Computed values

Crystal, Space group, System, measured, Theory, V/N [A^3/atom]
PdTeSe, Pmn2₁, -, -, DFT-PBEsol, 22.5
Nb₃Mo₃CuAl, R3, -, -, r²SCAN+SOC, 15.9
GeCu₂O₄, C2/c, -, -, DFT-PBEsol, 11.0
TaZnGaSi, I-4m2, -, -, DFT-HSE06, 15.0
SnGe₅C₂, R3m, -0.75% isotropic strain within the (0001) plane, -, DFT-r2SCAN, 18.5
Ca₂CuNiIn₄, Amm2, -, -, DFT-PBEsol, 21.1
Hf2CuIr, Fm-3m, -, -, PET-OMat-S (machine-learned potential), 17.3
antifluorite Rh₂As, -, -, -, DFT-r2SCAN, 15.4
GaAl₃Sb₂As₂, Pmm2, -, -, PET-MAD-S 1.6 (machine-learned potential), 26.0
SiP, P-3m1, +1% isotropic strain within the (0001) plane, "unstrained SiP (Cmc21): volume = 20.64 Å³/atom (293 K, diffraction)", r²SCAN+D3(BJ), 20.6
InYScAl, F-43m, -, -, DFT-r2SCAN, 22.9
Ba2SrCl6, P-62m, -, -, DFT-r2SCAN, 27.9